rhombohedral B<sub>2</sub>PBi (R3m) / PET-OMAD-S (machine-learned potential) (remark: without LO-TO splitting) / highest optical phonon frequency at Γ 759 1/cm
tetragonal AuNi<sub>2</sub>Pt<sub>3</sub> (P4/mmm), pressurized to 7.5 GPa / DFT-PBEsol (remark: without LO-TO splitting) / highest optical phonon frequency at Γ 265 1/cm
tetragonal Zn<sub>4</sub>SeS<sub>2</sub>Te (I-4), +2% (100) biaxial strain / DFT-r2SCAN (remark: without LO-TO splitting) / highest optical phonon frequency at Γ 294 1/cm
alpha-Ga<sub>2</sub>O<sub>3</sub>, +4.5% strain along [1-100], no Poisson relaxation / DFT-PBEsol (remark: without LO-TO splitting) / highest optical phonon frequency at Γ 637 1/cm; vs experimental value: Ga2O3 (corundum, R-3c): highest zone-centre phonon 686.7 cm⁻¹ (film, Raman scattering)
Y2C electride (R-3m), +3% shear strain between [11-20] and [1-100] / HISS (remark: without LO-TO splitting) / highest optical phonon frequency at Γ 419 1/cm
monoclinic Li<sub>2</sub>TeIBr<sub>5</sub> (Cm), under uniaxial strain of +2% in the [100] direction / HSE06+D3 (remark: without LO-TO splitting) / highest optical phonon frequency at Γ 261 1/cm
trigonal W<sub>3</sub>Ti<sub>2</sub>TaC<sub>3</sub> (P3m1) / PET-OMat-S (machine-learned potential) (remark: without LO-TO splitting) / highest optical phonon frequency at Γ 655 1/cm
rhombohedral WTi<sub>2</sub>B<sub>6</sub> (R-3m) / HISS (remark: without LO-TO splitting) / highest optical phonon frequency at Γ 918 1/cm
ScTiAl4 (F-43m), on the lattice of ScHfAl4 / PET-OMat-S (machine-learned potential) (remark: without LO-TO splitting) / highest optical phonon frequency at Γ 483 1/cm
orthorhombic Ti<sub>3</sub>O (Cmmm) / DFT-r2SCAN (remark: without LO-TO splitting) / highest optical phonon frequency at Γ 596 1/cm
AgBO2 (C2/c) / rev-vdW-DF2 (remark: without LO-TO splitting) / highest optical phonon frequency at Γ 1206 1/cm
LaMnGe (P4/nmm) / SevenNet-0 (machine-learned potential) (remark: without LO-TO splitting) / highest optical phonon frequency at Γ 222 1/cm